Sb1 Si1 Te2 Y4 (P2/m, monoclinic), neutral Si self-interstitial (Si_i), 32-atom cell
functional: r2SCAN
largest displacement of a host atom: 0.571 Å

orthorhombic CsLa<sub>2</sub>CuSe<sub>4</sub> (Cmcm)
functional: r2SCAN
cell parameter a: 4.335 Å
b lattice parameter: 15.17 Å
c: 14.85 Å
measured: a = 4.313, b = 14.959, c = 14.798 Å (diffraction, on the paper's own axes)

orthorhombic ordered Sn<sub>0.25</sub>Si<sub>0.25</sub>Ge<sub>0.5</sub> (Pmc2<sub>1</sub>), V<sub>Ge</sub><sup>×</sup> center (site 4 of 4), 32-atom cell, from the pure elements
functional: r2SCAN
remark: doubtful
E<sub>f</sub>: 1.89 eV

orthorhombic InSnI<sub>3</sub> (Cmcm), Br<sub>I</sub> center (site 2 of 2), 1 in 18
functional: DD-r²SCANH
calculated widest band gap in the vicinity of the Fermi level: 2.616 eV
calculated energy separation between the highest filled and lowest empty states: 2.616 eV

tetragonal Y<sub>3</sub>Pt<sub>12</sub>Sn (P4/mmm), O<sub>i</sub><sup>×</sup> center, 32-atom cell
functional: r2SCAN
average DOS within approximately ±0.4 eV of the Fermi level: 0.528 states/eV per atom

rhombohedral ordered Mg<sub>0.2</sub>Cd<sub>0.4</sub>Zn<sub>0.4</sub>Se (R3m), V<sub>Cd</sub><sup>×</sup> center (site 1 of 2), 40-atom cell
functional: r2SCAN
mean radial displacement of the defect's first coordination shell (positive outward): -0.201 Å
largest displacement of a host atom: 0.216 Å

Sc5CuSe6S2 (R3m)
functional: B1WC
remark: doubtful: it includes the strain energy of another functional's geometry
formation energy referenced to the F-43m phases of Sc<sub>5</sub>CuS<sub>8</sub> and Sc<sub>5</sub>CuSe<sub>8</sub>: 2.901 meV per atom

hexagonal Ca<sub>3</sub>Mg<sub>4</sub> (P6<sub>3</sub>/m), (0001) surface, 8.2 Å film
functional: r²SCAN+D3(BJ)
surface energy σ: 0.67 J/m2